Crystal & Space group & System & Theory & Remark & Result & observed \\
\hline
tetragonal Al$_{2}$AgLi & P4/mmm & - & r²SCAN & - & bulk resistivity × MFP, basal plane 11.30 10⁻¹⁶ Ω m²; c-axis resistivity scaling figure of merit (ρ$_{0λ}$) 17.78 10⁻¹⁶ Ω m² & - \\
rhombohedral GaBP$_{2}$ & R3m & under biaxial strain of +3% in the (0001) plane & optPBE-vdW & - & E$_{strained}$ − E$_{unstrained}$ 19.11 meV/atom; average in-plane stress (tensile positive) 5.966 GPa & - \\
hexagonal AlMoTiN & P$\bar{6}$m2 & - & GGA-PBEsol & - & formation energy per atom -0.83 eV atom⁻¹ & - \\
orthorhombic silicon(IV) sulfide & - & uniaxially strained by +1.5% along [100] & r²SCAN+D3(BJ) & - & lowest zone-centre optic mode frequency (negative when imaginary) 78.05 1/cm & - \\
AuBS2 & P21 & on the lattice of AgBS2 & GGA-PBEsol & - & mean nearest-neighbour distance 1.958 Å; mean Au-site bond distance (CN = 5) 2.466 Å & - \\
Y2ZrC3 & I4/mmm & - & BEEF-vdW & - & mean density of states in a window of roughly ±0.2 eV centred on E$_{F}$ 0.626 states/eV per atom & - \\
tetragonal Ag$_{2}$SrGe$_{2}$ & I4/mmm & - & SG4 & - & average volume per atom 20.8 Å³/atom & volume = 21.49 Å³/atom (diffraction) \\
Zn4Bi2IBr & I-4 & - & HSE & - & computed minimum direct energy gap 0.818 eV & - \\
hexagonal InZr$_{4}$N$_{2}$S & P$\bar{6}$m2 & - & GGA-PBEsol & - & stiffness matrix element C33 274.3 GPa; stiffness matrix element C44 109.5 GPa; Poisson's ratio (Hill) 0.270; longitudinal wave speed c$_{L}$ in a polycrystal 6.267 km/s; transverse sound velocity v$_{t}$ of the polycrystalline aggregate 3.516 km/s; θ$_{D}$^el 464.2 K & - \\
orthorhombic AlSc$_{5}$N$_{6}$ & Pmmm & - & r²SCAN & doubtful & average electron effective mass 0.29 mₑ & - \\
tetragonal Sn$_{2}$Ni$_{2}$CaO$_{7}$ & I4/mmm & - & rigid-ion Morse (force field) & not the ground state & stiffness matrix element C44 72.41 GPa; Poisson's ratio (Hill) 0.285; longitudinal wave speed c$_{L}$ in a polycrystal 6.681 km/s; transverse sound velocity v$_{t}$ of the polycrystalline aggregate 3.662 km/s; θ$_{D}$^el 533.7 K & - \\
rhombohedral ordered ZnS$_{0.2}$Se$_{0.8}$ & R3m & - & LDA & - & average volume per atom 21.5 Å³/atom & - \\
RbLiS & P4/nmm & - & GGA-PBEsol & - & lowest zone-centre optic mode frequency (negative when imaginary) 74.92 1/cm; lattice thermal conductivity (κ$_{xx}$ + κ$_{yy}$ + κ$_{zz}$)/3 at 300 K 2.442 W/m·K; 300 K lattice thermal conductivity (LTC) transverse to the c axis 2.876 W/m·K; lattice contribution to the c-axis thermal conductivity at 300 K 1.574 W/m·K; orientation-averaged phonon thermal conductivity at 300 K for isotopically pure material 2.466 W/m·K & - \\
HfGaS & P4/nmm & - & r²SCAN-L & doubtful: it includes the strain energy of another functional's geometry & formation energy per atom -1.10 eV atom⁻¹ & - \\
Ca2MoO5 & C2 & at 6 GPa & PET-OMAD-S (machine-learned potential) & without LO-TO splitting & top zone-centre optical mode 806 1/cm & - \\
Na2PbSnCl6 & R3 & - & r²SCAN & - & computed minimum direct energy gap 3.828 eV & - \\